carbon (space group Fd3̄m), uniaxially strained by +2.4% along [111], zero transverse strain | DD-r2SCANH | theoretical min. direct gap 6.601 eV; vs experimental value: unstrained C (diamond, Fd-3m): smallest direct gap = 7.4 eV (300 K)
Mg1 P1 Sb3 Si2 Zn1 (space group P1), [001] axis strained uniaxially by -0.8% | PET-MAD-S 1.6+D3(BJ) (machine-learned potential) (remark: without LO-TO splitting) | highest Γ-point phonon frequency 440 1/cm
Sr2FeNbO6 (space group Fm-3m) | HSE06 hybrid DFT (remark: not the ground state; doubtful: two programs disagree under PBEsol) | net spin moment 0.50 Bohr magnetons per atom
gallium(II) sulfide (space group Pnnm), [100] axis strained uniaxially by +1% | HSE06 hybrid DFT | theoretical energy gap 2.59 eV; vs experimental value: unstrained GaS (beta polytype, hexagonal, P63/mmc): band gap = 2.59 eV (77 K)
ordered Ta₀.₅Nb₀.₅V₅ (space group C2/m) | optB88-vdW | theoretical energy gap 0.00 eV
Be1 Hg1 S4 Zn2 (space group I4̄2m) | EV93 | hole effective mass (harmonic mean over directions) 0.630 m_e
Cu2CdGeS2Se2 (space group Fmm2) | r2SCAN meta-GGA | V/N 21.4 A^3/atom
calcium metavanadate (space group C2/m), -3% equibiaxial strain in (001) | r2SCAN meta-GGA (remark: doubtful: two programs disagree under PBEsol) | V/N 13.7 A^3/atom
Cd2 Hg1 S4 Zn1 (space group Amm2) | HSE06 hybrid DFT | theoretical energy gap 1.72 eV
Nb4WCr (space group P4/mmm) | DFT (PBEsol) | D(E) averaged from about 0.2 eV below to about 0.2 eV above E_F 1.031 states/eV per atom | Hill-averaged shear modulus G_H 39.55 GPa | E_Hill 111.7 GPa | stiffness matrix element C11 331.5 GPa | stiffness matrix element C12 159.2 GPa | stiffness matrix element C13 152.7 GPa
inverse Heusler Mn₂FeAl | MACE-MPA-0 (machine-learned potential) | B_0 127 GPa
Ni1 P1 Ta1 (space group P6̄m2) | PET-OMat-S (machine-learned potential) | lowest q = 0 optical phonon frequency ν_opt (minus sign if imaginary) 170.0 1/cm
Cd2 Hg1 Se4 Zn1 (space group P3m1) | r2SCAN meta-GGA | hole effective mass (harmonic mean over directions) 0.178 m_e
Sr4ZrPb3O12 (space group P-1), -0.8% biaxial strain in the (010) plane | r2SCAN meta-GGA | theoretical energy gap 1.76 eV
Hg4ZnSe2Te3 (space group Imm2) | PET-OMAD-S (machine-learned potential) | lowest q = 0 optical phonon frequency ν_opt (minus sign if imaginary) 10.54 1/cm
C1 Hf1 N1 Zr1 (space group P4/mmm) | DFT-LDA | D(E) averaged from about 0.2 eV below to about 0.2 eV above E_F 0.233 states/eV per atom | average band velocity magnitude at E_F 8.555 10⁵ m/s | Hill-averaged shear modulus G_H 201.5 GPa | E_Hill 486.6 GPa | stiffness matrix element C11 534.5 GPa | stiffness matrix element C12 183.5 GPa
In2Ga2PAs3 (space group P3m1), +2.4% uniaxial strain along [0001] | r2SCAN meta-GGA | V/N 25.3 A^3/atom
KLiF2 (space group R-3m) | r2SCAN+D4+SOC | formation energy -2.83 eV atom⁻¹
H6 Na1 Os1 Sc1 (space group F4̄3m) | r2SCAN+rVV10+SOC | theoretical energy gap 2.92 eV
Al1 S2 Tl1 (space group I4/mcm) | AM05 | formation energy -0.80 eV atom⁻¹
Be2ZnCdS4 (space group Pm) | optPBE-vdW | V/N 18.5 A^3/atom
ordered Cs₀.₅Rb₀.₅Te (space group Pmc2₁) | DFT (PBEsol) | lowest q = 0 optical phonon frequency ν_opt (minus sign if imaginary) 21.31 1/cm
Mg2 N2 Zn1 (space group I4/mmm), at p = 12 GPa | r2SCAN meta-GGA | volumetric strain -8.016 %
Ba2 Hf1 O6 Zr1 (space group P4/mmm) | HSE06 hybrid DFT | V/N 14.6 A^3/atom